Simulation summary

TASK predicts that CaZn2As2 [P-3m1] (on the lattice of CaCd2As2) has a calculated direct band gap of 0.848 eV. r2SCAN meta-GGA predicts that SrCaMgS3 [C2/c] has a calculated direct band gap of 3.557 eV. HSE06+D3(BJ) predicts that CdI2-type silicon disulfide (+0.75% strain applied along the [11-20] axis) has a calculated direct band gap of 2.884 eV, a strain energy per atom of 0.621 meV atom⁻¹ and a uniaxial tensile stress (negative in compression) of 1.610 GPa. TPSSh gives In2AlAsSb2 [I-4m2] (+4.5% biaxial strain in the (001) plane) (remark: doubtful: the gap is so narrow that the bands may be crossed or inverted) a calculated direct band gap of 0.079 eV. HSE06 hybrid DFT gives RbScGeBr3Cl3 [P1] a calculated direct band gap of 4.097 eV. AM05 predicts that Na2LiSbSe4 [I-4] has a calculated direct band gap of 1.558 eV. HSE06 hybrid DFT predicts that Cd2Sn2P3Sb [C2] ((010) plane strained biaxially by +4.5%, remaining dimensions unchanged) has a calculated direct band gap of 0.311 eV. HSE06 hybrid DFT predicts that GaSb2BP4 [Pm] has a calculated direct band gap of 1.498 eV and a hole conductivity effective mass (directional harmonic mean) of 0.568 m0. r2SCAN meta-GGA gives Cs3KAu2AsP [Pm] ((001) plane strained biaxially by +1%) a calculated direct band gap of 1.156 eV. HSE06@PBE gives MgZnO2 [R3m] (-1% biaxial strain in the (0001) plane) a calculated direct band gap of 3.481 eV. When MgZnO2 (alloy, P63mc) is measured, the band gap is 4.5 eV (film). HSE06 hybrid DFT predicts that BaPH [R3m] has a calculated direct band gap of 1.994 eV. r2SCAN meta-GGA predicts that Mg3ZnO4 [P-43m] (under 4 GPa) has a calculated direct band gap of 3.497 eV. optPBE-vdW gives Ge3Si11 [R3m] (+2.4% strain applied along the [1-100] axis) a calculated direct band gap of 0.998 eV. M11 predicts that CdAs2 (cadmium diarsenide) [I4122] has a calculated direct band gap of 5.720 eV. evGW0@r2SCAN gives CsRbH2Br4 [I422] (with the lattice vectors of CsRbH2Cl4) a calculated direct band gap of 7.341 eV. HISS predicts that zincite (zinc oxide) (under uniaxial strain of +1% in the [1-100] direction, other dimensions fixed) has a calculated direct band gap of 3.443 eV, a strain energy per atom of 0.839 meV atom⁻¹ and a uniaxial tensile stress (negative in compression) of 2.292 GPa. In the lab, unstrained ZnO (P63mc) shows a band gap of 3.3 eV (298 K). DFT (PBEsol) predicts that Mg5STe4 [R3m] has a calculated direct band gap of 1.807 eV. DFT (PBEsol) gives MgZnIn4O8 [F-43m] (under uniaxial strain of -2.25% in the [111] direction, other dimensions fixed) a calculated direct band gap of 1.661 eV. r2SCAN0+SOC gives monoclinic WO3 [P21/c] (+2% uniaxial strain along [010]) (remark: doubtful: the cells may differ in a second way, such as a distortion that only some of them made, so their differences needn't come from the stated change) a calculated direct band gap of 3.969 eV, a strain energy per atom of 1.608 meV atom⁻¹ and a uniaxial tensile stress (negative in compression) of 1.394 GPa. Measurements on unstrained WO3 (P21/c) find a smallest direct gap of 3.5 eV (direct optical gap, photoelectrochemical). HSE06 hybrid DFT gives CdZn3Se3Te [R3m] a calculated direct band gap of 1.891 eV. rev-vdW-DF2 gives Sb2Se2Te [R-3m] (-3% strain applied along the [0001] axis) (remark: doubtful: the gap is so narrow that the bands may be crossed or inverted) a calculated direct band gap of 0.070 eV. AM05 gives GaNbF6 [Fm-3m] a calculated direct band gap of 3.386 eV. r2SCAN meta-GGA gives RbClF2 [R-3m] (with the lattice vectors of KClF2) a calculated direct band gap of 4.098 eV. TASK predicts that ScInW2O8 [P-3m1] (under 4 GPa) has a calculated direct band gap of 3.321 eV.